Simulation summary

Task: estimate the DFT (PBEsol) result for GaAlAsSb (space group P3m1, #156) (ε_biax = +1% in the (0001) plane).
Answer: computed smallest direct gap 0.214 eV

Q: What does DFT (PBEsol) give for PtP2 (space group Pa-3, #205) (keeping the PtAs2 lattice)?
A: The computed smallest direct gap is 1.066 eV.

As measured, unstrained Cr3PtN (Pm-3m) has a = 3.879 Å (experimental column of Table 9.1).
Task: estimate the DFT (PBE) result for Cr3PtN (space group Pm-3m) (+2.4% biaxial strain in the (111) plane).
Answer: lattice constant a 3.878 Å, density 10.41 g/cm³, mean distance to the nearest neighbour 2.092 Å, shortest distance from N to its first shell of neighbours 1.939 Å, longest distance from N to its first shell of neighbours 1.939 Å and strain normal to the (111) plane -1.755 %

Q: What does DFT (PBE) give for Li2SrFe2 (space group P6_3/mmc, #194)?
A: The magnetic moment is 0.96 μB per atom.

In the lab, CuI (F-43m) shows a volume of 27.74 Å³/atom (diffraction).
Q: What does r2SCAN meta-GGA give for γ-CuI?
A: The volume is 27.3 Å³ per atom.

Measurements on WSi2 (I4/mmm) find a volume of 13.48 Å³/atom (diffraction).
Task: estimate the DFT (PBE) result for hexagonal WSi2 (space group P6_222, #180).
Answer: volume 13.7 Å³ per atom

Task: estimate the PET-OMat-S (machine-learned potential) result for Zr4Mo5Fe3 (space group C2/m).
Answer: bulk modulus 155 GPa

Q: What does revPBE+D3 give for GaSBr (space group Pmmn, #59) (-1.2% strain applied along the [010] axis)?
A: The energy relative to the unstrained cell is 0.661 meV/atom and the uniaxial stress, positive in tension is -0.748 GPa.

Q: What does HSE06 hybrid DFT give for Nd2ZnTiO6 (space group P4/mmm, #123) (at 15 GPa)?
A: The magnetic moment is 0.60 μB per atom.

Task: estimate the GFN1-xTB (tight binding) result for Ga3Al4PAs6 (space group Cm) (-2% biaxial strain in the (100) plane).
Answer: energy relative to the unstrained cell 7.243 meV/atom and mean in-plane stress, positive in tension -2.635 GPa

Task: estimate the DFT (PBEsol) result for Mn2SiTeO7 (space group Cm) (-2.4% biaxial strain in the (001) plane).
Answer: magnetic moment 0.73 μB per atom

Q: What does PET-OMat-S (machine-learned potential) give for Co3NiCu3Hg (space group P-6m2, #187)?
A: The lowest optical phonon at the zone centre (negative if imaginary) is 65.52 cm⁻¹.

In the lab, BaTiO3 (tetragonal, P4mm) shows a smallest direct gap of 3.13 eV (single crystal, 298 K, from k^2 extrapolation, optical absorption edge).
Q: What does PW91 give for rhombohedral BaTiO3 (space group R3m)?
A: The computed smallest direct gap is 2.931 eV.

Task: estimate the DFT-LDA result for Al2CS (space group R3m) (-1% uniaxial strain along [11-20]).
Answer: lattice constant c 17.90 Å, density 2.730 g/cm³, mean distance to the nearest neighbour 2.015 Å, shortest distance from C to its first shell of neighbours 1.889 Å, longest distance from C to its first shell of neighbours 2.000 Å and mean transverse strain 0.225 %

Q: What does r2SCAN+rVV10+SOC give for ReMoTe4 (space group Pm, #6) (remark: doubtful: it includes the strain energy of another functional's geometry)?
A: The formation energy is -0.09 eV per atom.

Task: estimate the HSE06 hybrid DFT result for macedonite (PbTiO3) (keeping the BaTiO3 lattice).
Answer: computed band gap 2.91 eV

Q: What does DFT (PBEsol) give for SnWO5 (space group Cc, #9) (remark: doubtful)?
A: The hole mass (harmonic mean over directions) is 5.877 m_e.

Task: estimate the MACE-MPA-0+D3(BJ) (machine-learned potential) result for MgCd3Se4 (space group Amm2, #38) (-1.5% strain applied along the [100] axis).
Answer: volume 28.1 Å³ per atom

Task: estimate the WC result for MgCdZnTe3 (space group P3m1, #156).
Answer: formation energy -0.52 eV per atom

Q: What does HSE06@PBE give for YAlBN3 (space group P3m1)?
A: The computed band gap is 2.63 eV.

Task: estimate the r2SCAN meta-GGA result for InAl3P2As2 (space group Pmm2) (at 0.5 GPa).
Answer: longest distance from Al to its first shell of neighbours 2.451 Å and change in volume -0.631 %

Q: What does RPBE give for YAgSeTe (space group R3m, #160) (remark: doubtful: it includes the strain energy of another functional's geometry)?
A: The formation energy is -1.00 eV per atom.

Q: What does MACE-MPA-0 (machine-learned potential) give for Ge3Si (space group C2/m, #12) (+1% strain applied along the [001] axis) (remark: without LO-TO splitting)?
A: The highest zone-center phonon is 405 cm⁻¹.

Task: estimate the SevenNet-0 (machine-learned potential) result for AlV3O6 (space group R3, #146) (+2.4% strain applied along the [0001] axis).
Answer: energy relative to the unstrained cell 2.882 meV/atom and uniaxial stress, positive in tension 3.831 GPa

Task: estimate the SevenNet-0 (machine-learned potential) result for CoNi2Si6 (space group P-3m1) (+1.2% uniaxial strain along [0001]).
Answer: energy relative to the unstrained cell 0.401 meV/atom and uniaxial stress, positive in tension 0.869 GPa

Q: What does vdW-DF give for ZrMoGeSi3 (space group Amm2, #38) (keeping the WMoGeSi3 lattice)?
A: The density of states within about 0.2 eV of the Fermi level is 0.400 states/eV per atom.

Measurements on AuMg (Pm-3m) find a = 3.259 Å (CsCl type).
Task: estimate the DFT (PBEsol) result for CsCl-type AuMg.
Answer: density 10.65 g/cm³, mean distance to the nearest neighbour 2.819 Å, lattice constant a 3.256 Å and mean distance from the Mg site to its 8 nearest neighbours 2.819 Å

In experiments on unstrained CdS (P63mc), the band gap is 2.42 eV (bulk).
Q: What does DFT (PBEsol) give for CdS (space group P63/mmc) (+2% uniaxial strain along [11-20])?
A: The computed band gap is 0.59 eV.

Q: What does DFT (PBEsol) give for Nb6PtAl (space group P-4m2, #115)?
A: The volume is 16.9 Å³ per atom.

In experiments on SrTiO3 (cubic perovskite, Pm-3m) at ambient pressure, the highest zone-centre phonon is 544 cm⁻¹ (single crystal, 300 K, infrared ellipsometry).
Q: What does MACE-MPA-0 (machine-learned potential) give for SrTiO3 (space group Pm-3m, #221) (at 20 GPa) (remark: without LO-TO splitting)?
A: The highest zone-center phonon is 616 cm⁻¹.

Task: estimate the PBE+D3(BJ) result for SnGe2SiO8 (space group C2/m, #12) (+0.5% strain applied along the [001] axis).
Answer: hole mass (harmonic mean over directions) 1.460 m_e

Measurements on unstrained ZrMo2 (Fd-3m) find a volume of 18.15 Å³/atom (diffraction).
Q: What does vdW-DF-cx give for C15 ZrMo2 (space group Fd-3m) (-0.8% biaxial strain in the (001) plane)?
A: The volume is 17.7 Å³ per atom.